* YBCO (Ba2YCu3O7): r2SCAN+D3 B_0 132 GPa; vs measured: bulk modulus 106 GPa (powder, 0 K, ultrasonic pulse-echo)
* gillespite (BaFeSi4O10): DFT-HSE06 B_0 88 GPa; vs measured: bulk modulus 62 GPa (gillespite I (tetragonal), single crystal, isothermal, static compression)
* Y3Ga5O12 (yttrium gallium garnet) [Ia-3d]: vdW-DF-cx B_0 168 GPa; vs measured: bulk modulus 175 GPa (garnet, single crystal, from measured elastic constants, Brillouin scattering)
* siderite (iron carbonate) [R-3c]: r2SCAN+D3, Reuss's bound, as under hydrostatic pressure (remark: D3 may have made this false) B_0 124 GPa; vs measured: bulk modulus 117 GPa
* BaV2O6·H2O [P2_12_12_1]: rev-vdW-DF2 B_0 35 GPa
* Ca3Cr2Si3O12 [Ia-3d]: PET-OMat, Reuss's bound at 300 K, on a structure that the potential relaxed and DFT didn't B_0 134 GPa; vs measured: bulk modulus 162 GPa (300 K, Brillouin scattering)
* NaCrSi2O6 [C2/c]: MS2 B_0 131 GPa; vs measured: bulk modulus 134 GPa (with a fitted pressure derivative of 2.0, by high-pressure x-ray diffraction, on a single crystal)
* bertrandite Be4Si2O7(OH)2: vdW-DF2 B_0 79 GPa; vs measured: bulk modulus 70 GPa (bertrandite, single crystal, isothermal, static compression)
* CuAl2-type Zr2Ni: DFT (LDA) B_0 139 GPa; vs measured: bulk modulus 119 GPa (CuAl2 (C16) type, extrapolated to 0 K)
* BeAl2O4 (beryllium aluminate) [Pnma], r2SCAN-optimized structure: RPA B_0 239 GPa; vs measured: bulk modulus 240 GPa (single crystal, aggregate average of measured single-crystal elastic constants)
* rock-salt rubidium fluoride [Fm-3m]: BEEF-vdW B_0 22 GPa; vs measured: bulk modulus 27.72 GPa (NaCl structure, 298 K, from single-crystal elastic constants)
* rock-salt chromium nitride [Fm-3m]: DFT-r2SCAN B_0 268 GPa; vs measured: bulk modulus 257 GPa (powder, 300 K, synchrotron X-ray diffraction in a large-volume press)
* stibnite antimony trisulfide [Pnma]: vdW-DF3-opt2, Reuss's bound, as under hydrostatic pressure B_0 30 GPa; vs measured: bulk modulus 27.2 GPa (300 K, synchrotron powder XRD)
* β-Ga2O3 [C2/m]: r2SCAN+rVV10 B_0 186 GPa; vs measured: bulk modulus 202 GPa (β)
* rutile-type manganese(II) fluoride: r2SCAN+rVV10 B_0 98 GPa; vs measured: bulk modulus 89 GPa (rutile, ultrasonic)
* rock-salt sodium iodide: OFR2 B_0 18 GPa; vs measured: bulk modulus 15.1 GPa (rocksalt, 293 K)
* zinc-blende copper(I) chloride [F-43m]: rVV10 B_0 53 GPa; vs measured: bulk modulus 39.3 GPa (sphalerite)
* α-cesium lead chloride: revTPSS B_0 22 GPa; vs measured: bulk modulus 20.5 GPa (cubic perovskite, 323 K, adiabatic, from single-crystal constants, pulse ultrasonic elastic constants)
* α-antimony telluride: SCAN, Reuss's bound, as under hydrostatic pressure B_0 11 GPa; vs measured: bulk modulus 36.1 GPa (alpha, rhombohedral, powder, equation of state from earlier experiments)
* B2 RuAl [Pm-3m]: PBE+D3 B_0 221 GPa; vs measured: bulk modulus 208 GPa
* chalcopyrite zinc germanium arsenide: r2SCAN+rVV10 B_0 73 GPa
* CaB6 (calcium hexaboride) [Pm-3m]: revTPSS B_0 151 GPa; vs measured: bulk modulus 170 GPa (powder, synchrotron XRD in a diamond anvil cell at room temperature)
* wurtzite zinc sulfide [P6_3mc]: BLYP B_0 60 GPa; vs measured: bulk modulus 76 GPa (single crystal)
* titanium tin carbide MAX phase: HSE06+D3 B_0 169 GPa; vs measured: bulk modulus 152 GPa (MAX phase)
* alpha-chromia: DFT-r2SCAN B_0 234 GPa; vs measured: bulk modulus 231 GPa (eskolaite, corundum type, 300 K)
* zinc aluminate spinel: AM05 B_0 199 GPa; vs measured: bulk modulus 204 GPa (gahnite, isothermal, third-order Birch-Murnaghan, K' = 4.9, multi-anvil XRD)
* zircon-type bismuth vanadate: AM05, Reuss's bound, as under hydrostatic pressure B_0 110 GPa; vs measured: BiVO4 (C2/c): bulk modulus 150 GPa
* PbF2 [Fm-3m]: DFT-HSE06 B_0 71 GPa; vs measured: bulk modulus 60.7 GPa (β)
* chalcopyrite ZnGeP2 [I-42d]: SCAN B_0 86 GPa; vs measured: bulk modulus 79 GPa (energy-dispersive x-ray diffraction in a diamond anvil cell)
* InVO4 (indium vanadate) [Cmcm]: revPBE B_0 75 GPa; vs measured: bulk modulus 69 GPa (powder, synchrotron X-ray diffraction in a diamond-anvil cell)
* NaClO3 (sodium chlorate) [P2_13]: vdW-DF3-opt2 B_0 31 GPa; vs measured: bulk modulus 26 GPa (single crystal, 298 K, from single-crystal elastic constants)
* B1 calcium telluride: PBEsol, Reuss's bound at 300 K, on the crystal relaxed again in that B_0 39 GPa; vs measured: bulk modulus 41.8 GPa (rocksalt)